Formula, Space group, System, Method, Remark, Result, lab value
SiGe, Imm2, -, PBE, -, compression modulus 75 GPa, -
trigonal ZnCoO₂, "P3m1, #156", -1.2% isotropic strain within the (0001) plane, PBEsol, -, perpendicular strain ε_⊥ along the (0001) normal 1.217 %, -
tetragonal NiBaS₂, "P4/nmm, #129", -, RPBE, doubtful, DOS within ~0.2 eV of E_F 0.483 states/eV per atom, -
Ta2CrN3, P-6m2, at 4 GPa, AM05, -, theoretical E_g 0.00 eV, -
MnTe, Cmcm, -, rSCAN, doubtful: it includes the strain energy of another functional's geometry, heat of formation -0.43 eV per atom, "MnTe (P63/mmc): formation enthalpy = -26.6 kcal/mol (298 K, calorimetry)"
tetragonal Zr₂TiHfO₈, "I4̄2m, #121", -, PBE, without LO-TO splitting, highest-frequency Γ mode without LO–TO splitting 724 cm⁻¹, -
Pb3SnTe4, P4/mmm, -1.2% biaxial strain in the (001) plane, AM05, -, "theoretical direct gap E_g,dir 0.299 eV", -
rhombohedral Fe₂CdB₂O₇, "R3̄c, #167", -, PBE+U, -, heat of formation -2.13 eV per atom, -
L10 iron platinum, "P4/mmm, #123", +1.5% isotropic strain within the (001) plane, SCAN, -, V/N 13.7 Å^3/atom, unstrained FePt (P4/mmm): volume = 13.80 Å³/atom (diffraction)
trigonal SnSi₅C₆, "P3m1, #156", -, PET-OMAD-S+D3(BJ) (machine-learned potential), -, lowest ω_opt(Γ) (< 0 if imaginary) 85.22 cm⁻¹, -
rhombohedral PtTe, "R3̄m, #166", -1.2% isotropic strain within the (101̄0) plane, rev-vdW-DF2, -, theoretical E_g 0.00 eV, "unstrained PtTe (R-3m): band gap = 0 eV (a metal, no gap)"
orthorhombic SnSiO₄, "Cmmm, #65", -, PBE0@PBE, -, "theoretical direct gap E_g,dir 4.749 eV", -
cubic SnLi₂Cu, "Fm3̄m, #225", -, PW91, -, DOS within ~0.2 eV of E_F 0.303 states/eV per atom; mean magnitude of the group velocity on the Fermi surface 10.24 10⁵ m/s, -
orthorhombic ZrY₂O₅, "Pnma, #62", +3% uniaxial deformation along [001], MACE-MPA-0 (machine-learned potential), -, "strain energy per atom 4.984 meV atom⁻¹; σ (uniaxial, tension positive) 3.572 GPa", -
tetragonal Pd₃Pt₃Fe₂, "P4mm, #99", -, PBEsol, -, theoretical E_g 0.00 eV, -
tetragonal Al₇SrKGe, "P4mm, #99", -, PBEsol, doubtful: it includes the strain energy of another functional's geometry, heat of formation -0.12 eV per atom, -
cubic Zn₂Nb, "Fd3̄m, #227", -, r²SCAN, -, V/N 14.7 Å^3/atom, Zn2Nb (P63/mmc): volume = 15.02 Å³/atom (diffraction)
BaTiO3, Amm2, +1% uniaxial strain along [010], MACE-MPA-0 (machine-learned potential), -, "strain energy per atom 0.649 meV atom⁻¹; σ (uniaxial, tension positive) 1.511 GPa", -
Zn3Bi2S2Cl8, C2/m, -1.5% biaxial strain in the (001) plane, HSE06@PBE, "doubtful: the step to a band edge, which was taken from another method's bands, may not hold here", theoretical E_g 3.82 eV, -
cubic ZrHfSr₂O₆, "Fm3̄m, #225", -, MACE-MPA-0 (machine-learned potential), without LO-TO splitting, highest-frequency Γ mode without LO–TO splitting 821 cm⁻¹, -
pyrite-type SnO2, Pa-3, at 6 GPa, HSE06@PBE, -, "theoretical direct gap E_g,dir 2.577 eV", "SnO2 (P42/mnm) at ambient pressure: band gap = 3.6 eV (300 K, optical)"
rhombohedral GaIn₄P₃Sb₂, "R3m, #160", +0.75% isotropic strain within the (0001) plane, PBEsol, -, V/N 28.1 Å^3/atom, -
trigonal Ga₄TeSe₃, "P3m1, #156", -1% isotropic strain within the (0001) plane, PBE+D3(BJ), -, theoretical E_g 0.65 eV, -
tetragonal AlFeLa₂O₆, "P4/mmm, #123", -, PBE, doubtful, maximum atom-resolved spin moment 1.985 μB, -
tetragonal TiZrS₄, "P4̄m2, #115", -, r²SCAN, doubtful: it includes the strain energy of another functional's geometry, heat of formation -1.33 eV per atom, -
tetragonal PbFe₂SrO₆, "P4/mmm, #123", -, LDA, -, DOS within ~0.2 eV of E_F 0.325 states/eV per atom; spin polarization near the Fermi level -9.10 %; maximum atom-resolved spin moment 2.523 μB, -
tetragonal Pb₅STe₄, "I4/mmm, #139", P = 2 GPa, PBEsol, -, volume change -3.872 %, -
cubic Ca₃AsCl₃, "Pm3̄m, #221", -, GW (G0W0 from PBEsol), -, "theoretical direct gap E_g,dir 3.312 eV", -
tetragonal InScN₂, "P4/mmm, #123", +0.5% uniaxial deformation along [110], r²SCAN, -, unit-cell parameter a 3.244 Å; lattice parameter c 4.617 Å; density 6.418 g/cm³; nearest-neighbor distance averaged over all atoms 2.287 Å; distance from scandium to the closest atom in its first coordination shell 2.287 Å; d_max from Sc to its first coordination shell 2.308 Å, -
CsCl-type RuSc, -, -, PBE, -, DOS within ~0.2 eV of E_F 0.875 states/eV per atom; mean magnitude of the group velocity on the Fermi surface 5.403 10⁵ m/s, -
orthorhombic Co₃IrSi₈, "Cmmm, #65", -, SevenNet-0 (machine-learned potential), -, lowest ω_opt(Γ) (< 0 if imaginary) -55.52 cm⁻¹, -
TiWO5, C2, on the lattice of HfWO5, HSE06, -, theoretical E_g 2.98 eV, -